PBE+D3(BJ) predicts that a neutral Al vacancy (site 3 of 8) in Al8Se5S3 [P3m1] (48-atom cell) (remark: doubtful: the moment doesn't fit the electron count, so bands are partly filled on this k-mesh) has a computed maximum bandgap in the neighbourhood of the Fermi energy of 0.566 eV and a computed E<sub>gap</sub> (HOMO-LUMO) of 0.000 eV.

SCAN gives TiSiC<sub>2</sub> [P3m1] a computed maximum bandgap in the neighbourhood of the Fermi energy of 1.373 eV and a computed E<sub>gap</sub> (HOMO-LUMO) of 1.373 eV.

HSE06 gives a 2D slab of CdI<sub>2</sub> (cadmium diiodide) a computed maximum bandgap in the neighbourhood of the Fermi energy of 3.473 eV and a computed E<sub>gap</sub> (HOMO-LUMO) of 3.473 eV.

HSE06@PBE gives a neutral Sn vacancy in BaSnF4 [P4/nmm] (24-atom cell) a computed maximum bandgap in the neighbourhood of the Fermi energy of 4.706 eV and a computed E<sub>gap</sub> (HOMO-LUMO) of 4.706 eV.

HSE03 gives a neutral N vacancy (next to 1 Al and 3 Y) in Y2AlN3 [R3] (24-atom cell) a computed maximum bandgap in the neighbourhood of the Fermi energy of 0.961 eV, a computed E<sub>gap</sub> (HOMO-LUMO) of 0.317 eV, a net spin magnetisation per cell of 1 μB and a largest atomic spin magnetic moment of 0.180 μB.

PBE gives neutral antisite Ge on the Si sublattice (site 1 of 2) in GeSi<sub>2</sub>N<sub>4</sub> [Cc] (28-atom supercell) a computed maximum bandgap in the neighbourhood of the Fermi energy of 3.017 eV and a computed E<sub>gap</sub> (HOMO-LUMO) of 3.017 eV.

revTPSS predicts that S substituting for Cl in YOCl [P4/nmm] (under -1.5% of biaxial strain in the (001) plane, 1 in 8) has a computed maximum bandgap in the neighbourhood of the Fermi energy of 3.717 eV and a computed E<sub>gap</sub> (HOMO-LUMO) of 0.455 eV.

PBE+D3(BJ) gives beta-GaSe [P63/mmc] a computed maximum bandgap in the neighbourhood of the Fermi energy of 0.879 eV and a computed E<sub>gap</sub> (HOMO-LUMO) of 0.879 eV. In experiments on GaSe (P63/mmc), the band gap is 1.94 eV (photoconductivity onset).

r²SCAN gives a neutral vacant O site (site 2 of 4) in K<sub>6</sub>Si<sub>2</sub>O<sub>7</sub> [P2<sub>1</sub>/c] (30-atom supercell) a computed maximum bandgap in the neighbourhood of the Fermi energy of 2.607 eV and a computed E<sub>gap</sub> (HOMO-LUMO) of 2.607 eV.

PBE0@PBE gives a neutral O vacancy (site 1 of 6) in GaAl3O6 [Cm] (30-atom cell) a computed maximum bandgap in the neighbourhood of the Fermi energy of 4.344 eV and a computed E<sub>gap</sub> (HOMO-LUMO) of 4.344 eV. Experiment gives GaAl3O6 (alloy, R-3c) a band gap of 7.88 eV (film, XPS energy-loss onset).

HSE06@PBE predicts that Sn incorporated on the Zr sublattice (site 1 of 2) in ordered Hf<sub>0.25</sub>Zr<sub>0.75</sub>O<sub>2</sub> [Amm2] (1/6 substitution) has a computed maximum bandgap in the neighbourhood of the Fermi energy of 5.644 eV and a computed E<sub>gap</sub> (HOMO-LUMO) of 5.644 eV.

HSE06@PBE gives a neutral vacant Si site in SiO<sub>2</sub> (silicon(IV) oxide) [Ima2] (36-atom supercell) a computed maximum bandgap in the neighbourhood of the Fermi energy of 3.511 eV, a computed E<sub>gap</sub> (HOMO-LUMO) of 0.982 eV, a net spin magnetisation per cell of 4 μB and a largest atomic spin magnetic moment of 0.559 μB. Experimentally, undoped SiO2 (quartz, P3121) has a band gap of 9.0 eV (approximate).

PBEsol predicts that a neutral vacant Cl site (site 2 of 2) in ordered KCl<sub>0.8</sub>I<sub>0.2</sub> [C2/m] (30-atom supercell) has a computed maximum bandgap in the neighbourhood of the Fermi energy of 2.473 eV and a computed E<sub>gap</sub> (HOMO-LUMO) of 0.101 eV.

PBE+D3(BJ) predicts that Ge<sub>3</sub>N<sub>4</sub> (trigermanium tetranitride) [I-43d] has a computed maximum bandgap in the neighbourhood of the Fermi energy of 1.958 eV and a computed E<sub>gap</sub> (HOMO-LUMO) of 1.958 eV.

PBEsol gives a neutral vacant Ag site in AgAuF<sub>4</sub> (silver tetrafluoroaurate) [I4/mcm] (24-atom supercell) (remark: doubtful: the moment doesn't fit the electron count, so bands are partly filled on this k-mesh) a computed maximum bandgap in the neighbourhood of the Fermi energy of 1.240 eV and a computed E<sub>gap</sub> (HOMO-LUMO) of 0.000 eV.

vdW-DF2 predicts that Cl incorporated on the S sublattice (site 1 of 2) in ordered Ga<sub>0.5</sub>Al<sub>0.5</sub>Se<sub>0.75</sub>S<sub>0.25</sub> [P3m1] (dopant: Cl, 12.5%) (remark: doubtful: the moment doesn't fit the electron count, so bands are partly filled on this k-mesh) has a computed maximum bandgap in the neighbourhood of the Fermi energy of 0.308 eV and a computed E<sub>gap</sub> (HOMO-LUMO) of 0.000 eV.

HSE03 gives a neutral vacant O site (4-fold site) in HfO<sub>2</sub> (hafnium(IV) oxide) [Pca2<sub>1</sub>] (24-atom supercell) a computed maximum bandgap in the neighbourhood of the Fermi energy of 2.905 eV and a computed E<sub>gap</sub> (HOMO-LUMO) of 2.072 eV. When HfO2 (phase not stated) is measured, the band gap is 5.6 eV (approximate, gate dielectric).

LDA gives a neutral vacant Br site (next to 1 Sb) in Cs<sub>3</sub>BiSbBr<sub>9</sub> [P3m1] (28-atom supercell) a computed maximum bandgap in the neighbourhood of the Fermi energy of 1.284 eV and a computed E<sub>gap</sub> (HOMO-LUMO) of 0.212 eV.

HSE06 predicts that ordered In<sub>0.375</sub>Al<sub>0.625</sub>N [Pm] has a computed maximum bandgap in the neighbourhood of the Fermi energy of 2.815 eV and a computed E<sub>gap</sub> (HOMO-LUMO) of 2.815 eV.

PBEsol gives a neutral vacant Bi site in β-silver bismuth diselenide (28-atom supercell) a computed maximum bandgap in the neighbourhood of the Fermi energy of 0.538 eV and a computed E<sub>gap</sub> (HOMO-LUMO) of 0.000 eV. Measurements on undoped AgBiSe2 (P-3m1) find a band gap of 0.6 eV (at an unstated temperature).

PBE gives a neutral Li interstitial defect in ordered Sc<sub>0.5</sub>Ga<sub>0.5</sub>N [P3m1] (36-atom supercell) a computed maximum bandgap in the neighbourhood of the Fermi energy of 2.076 eV and a computed E<sub>gap</sub> (HOMO-LUMO) of 0.000 eV.

PBE0 gives C incorporated on the N sublattice (site 2 of 6) in GaAl<sub>2</sub>N<sub>3</sub> [P3m1] (dopant: C, 4.17%) a computed maximum bandgap in the neighbourhood of the Fermi energy of 3.256 eV and a computed E<sub>gap</sub> (HOMO-LUMO) of 0.000 eV. Experiment gives GaAl2N3 (alloy, P63mc) a band gap of 4.87 eV (film, optical transmittance and reflectance).

PBE predicts that Sn substituting for Sc (site 1 of 2) in ScAlN2 [P-3m1] (1 in 12) has a computed maximum bandgap in the neighbourhood of the Fermi energy of 0.517 eV and a computed E<sub>gap</sub> (HOMO-LUMO) of 0.000 eV.

WC predicts that Tl4CdOCl4 [I4/mmm] has a computed maximum bandgap in the neighbourhood of the Fermi energy of 2.302 eV and a computed E<sub>gap</sub> (HOMO-LUMO) of 2.302 eV.

r²SCANh gives ordered Sn<sub>0.125</sub>Si<sub>0.875</sub> [P-43m] a computed maximum bandgap in the neighbourhood of the Fermi energy of 0.829 eV and a computed E<sub>gap</sub> (HOMO-LUMO) of 0.829 eV.

PBE0 predicts that Tl<sub>3</sub>NbS<sub>2</sub>Se<sub>2</sub> [Fmm2] has a computed maximum bandgap in the neighbourhood of the Fermi energy of 3.316 eV and a computed E<sub>gap</sub> (HOMO-LUMO) of 3.316 eV.

HSE06@PBE gives ZrSnS<sub>4</sub> [P3m1] a computed maximum bandgap in the neighbourhood of the Fermi energy of 1.808 eV and a computed E<sub>gap</sub> (HOMO-LUMO) of 1.808 eV.

HSE06@PBE predicts that Ge<sub>3</sub>Br<sub>2</sub>I<sub>4</sub> [P-3m1] has a computed maximum bandgap in the neighbourhood of the Fermi energy of 1.822 eV and a computed E<sub>gap</sub> (HOMO-LUMO) of 1.822 eV.

r²SCAN predicts that ordered Mg<sub>0.5</sub>Zn<sub>0.5</sub>S<sub>0.75</sub>Se<sub>0.25</sub> [P3m1] has a computed maximum bandgap in the neighbourhood of the Fermi energy of 2.499 eV and a computed E<sub>gap</sub> (HOMO-LUMO) of 2.499 eV.

PBEsol predicts that CaPbTi<sub>2</sub>O<sub>6</sub> [P4mm] has a computed maximum bandgap in the neighbourhood of the Fermi energy of 1.959 eV and a computed E<sub>gap</sub> (HOMO-LUMO) of 1.959 eV.

LDA predicts that ordered W<sub>0.75</sub>Mo<sub>0.25</sub>S<sub>0.5</sub>Se<sub>1.5</sub> [P3m1] has a computed maximum bandgap in the neighbourhood of the Fermi energy of 0.577 eV and a computed E<sub>gap</sub> (HOMO-LUMO) of 0.577 eV.

HSE06@PBE gives Pb<sub>4</sub>SnSe<sub>2</sub>Te<sub>3</sub> [Cm] a computed maximum bandgap in the neighbourhood of the Fermi energy of 0.637 eV and a computed E<sub>gap</sub> (HOMO-LUMO) of 0.637 eV.